Computed values

We ran PBEsol on CsRbClI (space group P4mm, No. 99) (-1.2% biaxial strain in the (001) plane) (remark: doubtful) and found that its m_h* (harmonic average over directions) is 1.171 m0.
We ran LDA on IrPt2NiSi2 (space group R-3m) (at 8 GPa) and found that its unit-cell parameter a is 3.289 Å, its cell parameter along the c axis is 26.71 Å, its volumetric mass density is 13.89 g/cc, its average nearest-neighbour interatomic distance is 2.352 Å, its smallest first-neighbour distance of iridium is 2.678 Å and its largest Ir–ligand distance in the first coordination shell is 2.678 Å.
When L12 Pd3Fe (space group Pm-3m, No. 221) is calculated with LDA, the volume is 13.6 A^3/atom.
When defect chalcopyrite CdGa2Se4 is calculated with PBE, the volume is 27.2 A^3/atom. Experiment gives it a volume of 25.28 Å³/atom (diffraction).
When cadmium tin zinc oxide (CdSn2ZnO4) (space group Imm2, No. 44) (at 3 GPa) is calculated with LDA, the effective mass of electrons is 0.66 m0.
We ran PBEsol on sodium lanthanum zirconium oxide (NaLaZr2O6) (space group Cm, No. 8) and found that its unit-cell parameter a is 5.831 Å, its unit cell dimension b is 5.746 Å, its cell parameter along the c axis is 8.273 Å, its volumetric mass density is 5.276 g/cc, its average nearest-neighbour interatomic distance is 2.121 Å and its lattice parameter β (conventional cell) is 90.04 degrees.
When the Y-Co-Ga compound Y2CoGa8 (space group P4/mmm, No. 123) is calculated with PBE, the DOS near E_F (about ±0.4 eV) is 0.329 states/eV per atom.
We ran CHGNet 0.3.0 (machine-learned potential) on rutile SnO2 (space group P42/mnm, No. 136) (remark: without LO-TO splitting) and found that its maximum zone-center phonon frequency (no LO-TO splitting) is 662 cm-1. When it is measured, the highest zone-centre phonon is 776 cm⁻¹ (rutile, B2g Raman).